Calculated properties

* tetragonal NiPtCo2 (space group I4/mmm, No. 139), -1% biaxial strain in the (100) plane: PET-OMat-S (machine-learned potential) energy relative to the unstrained cell 1.741 meV/atom, mean in-plane stress, positive in tension -2.338 GPa
* monoclinic KH2N (space group P21/m, No. 11): WC volume 12.6 Å³ per atom [expt.: volume = 13.86 Å³/atom (diffraction)]
* tetragonal Cu4Mo (space group I4/mmm, No. 139): DFT-PBEsol volume 12.1 Å³ per atom
* monoclinic InY5N6 (space group P2/m, No. 10), +2.4% biaxial strain in the (010) plane, other dimensions held: evGW0@r2SCAN theoretical band gap 1.26 eV
* trigonal Sn3Cd3S2Se4 (space group P-3m1, No. 164): PET-OMAD-S (machine-learned potential) lowest optical phonon at the zone centre (negative if imaginary) 33.92 cm⁻¹
* orthorhombic V5Si (space group Cmmm, No. 65), at 4.5 GPa: optB86b-vdW density of states within about 0.2 eV of the Fermi level 0.982 states/eV per atom
* LiLuTe2 (space group R-3m): r2SCAN-L theoretical smallest direct gap 2.594 eV
* α-perfluoromethane (space group C2/c, No. 15): DFT (LDA) (remark: without LO-TO splitting) top optical phonon 1288 cm⁻¹